Simulation summary

TaTiSi (P4/nmm)
functional: PBEsol
atomic volume: 15.3 Å3/atom

ZnSe (R3m)
functional: PBEsol
atomic volume: 22.4 Å3/atom
experiment: ZnSe (F-43m): volume 22.76 Å³/atom (diffraction)

Cu₂AuSiS₄ (I4̄2m)
functional: r2SCAN
atomic volume: 18.5 Å3/atom

ordered Hf₁.₅Zr₁.₅AlC (Cm)
functional: PET-OMat-S (machine-learned potential)
atomic volume: 17.7 Å3/atom